KLaPdO3 (C2/m): calculated and measured properties

Volume: calculated: r2SCAN+rVV10 15.72 Å³/atom; PBE 16.56 Å³/atom; SevenNet-l3i5 (machine-learned potential) 16.64 Å³/atom; MACE-MPA-0 (machine-learned potential) 16.79 Å³/atom; r2SCAN 16.02 Å³/atom | measured: 15.97 Å³/atom (294 K, diffraction)